First-principles data

With r²SCAN, we obtain for InSiTe3 (space group #162) a clamped-ion dielectric permittivity ε(∞) of 11.02.

With r²SCAN with independent particles and r²SCANh's gap, we obtain for Rb2Ti4O9 (space group C2/m) (gap: own, wavelength: 589, thickness: 500) a polarization-dependent absorption edge shift of 0.22 eV, a linear absorption coefficient at a wavelength of 589 nm of 0.00 per μm, a theoretical maximum solar cell efficiency for a film 500 nm thick of 0.0 %, a high-frequency dielectric constant ε∞ in the independent-particle approximation of 4.11 and a νd of 24.5.

Calculations on GeSi2Se6 (space group C2/c) with r²SCAN+rVV10 yield a magnetization M of 0.00 μ_B/atom.

With HSE06, we obtain for Dy2Sn2O7 (space group #227) a cell volume per atom of 12.7 Å3/atom.

With r²SCAN+rVV10, we obtain for Sr6Y2Al4O15 (space group #5) a density of 4.55 g/cm3, an E_compound − E_competing phases of -12 meV per atom and an atomization energy per atom of 6.29 eV atom⁻¹.

With r²SCAN+rVV10, we obtain for a (110) slab of ordered Hg0.25Cd0.75Te (space group #121) a surface energy σ of 0.34 J/m².

With r²SCAN+DMFT at 600 K with a fixed double counting, we obtain for NbFeB (space group P-62m) a daylight transmittance of a 10 nm film of the metal from dynamical mean-field theory of 14 %, a calculated paramagnetic-state gap in the dynamical mean-field theory calculation of optical properties of 0.0 eV, a ratio of DMFT to DFT optical spectral weight up to 0.5 eV of 80 %, an α(5000 nm) from DMFT of 26.2 per μm, a DMFT reflectance at 5000 nm of 80 % and a flat-surface solar absorptivity calculated by DMFT of 41.3 %.

Calculations on TbTe (space group Fm-3m) with r²SCAN+rVV10 yield a cell volume per atom of 29.0 Å3/atom. Experiment gives TbTe (Fm-3m) a volume of 28.51 Å³/atom (diffraction).

With r²SCAN, we obtain for the (010) surface of CdGaON (space group Pca21) a surface energy σ of 1.02 J/m².

Calculations on ZnInAsTe (space group #31) (bands: hse06, direction: fastest, kelvin: 300, field: 100, length: 50) with ensemble Monte Carlo (on r²SCAN's valleys corrected by HSE06) yield an electron ⟨v⟩ over the first 50 nm travelled at F = 100 kV/cm of 5.40 10⁷ cm/s and a longitudinal electron mobility (∥ E, Monte Carlo) of 4200 cm²/Vs.

Calculations on BiAsS3 (space group #62) with HSE06+D3 yield a cell volume per atom of 22.1 Å3/atom.

With r²SCAN, we obtain for a (201) slab of Nb13In3 (space group #202) a surface energy σ of 2.21 J/m².